First-principles data

Ga2 O4 Sr1 (space group P2_1/c)
functional: HSE
calculated min. direct gap: 4.92 eV
volumetric mass density: 4.77 g cm⁻³
signed distance to the hull of all other phases (positive above): -12 meV per atom

Ag1 Al1 Na4 Te4 (space group Pbca)
functional: HSE
calculated min. direct gap: 2.60 eV

Cs2AgTaTe4 (space group P-1)
functional: HSE
calculated min. direct gap: 1.92 eV
calculated electronic band gap Eg with SOC included: 1.84 eV

As1 Cd1 Ga1 S1 (space group Pca2_1)
functional: HSE
calculated min. direct gap: 1.72 eV

Li1 S2 V1 (space group R3m)
functional: HSE
calculated min. direct gap: 1.63 eV

4H-ZnS
functional: HSE
calculated min. direct gap: 3.32 eV
volumetric mass density: 4.05 g cm⁻³
signed distance to the hull of all other phases (positive above): -603 meV per atom
experimental value: band gap = 3.85 eV (4H); ZnS (phase not stated): density = 4.08 g/cm³ (CVD material)

O8 Sn1 W2 (space group C2/c)
functional: r²SCAN+U
calculated min. direct gap: 3.73 eV

Cr1 O4 Ta1 (space group Pmc2_1)
functional: r²SCAN+U
calculated min. direct gap: 2.04 eV
experimental value: Cr1 O4 Ta1 (alloy, P42/mnm): band gap = 2.82 eV (UV-vis diffuse reflectance)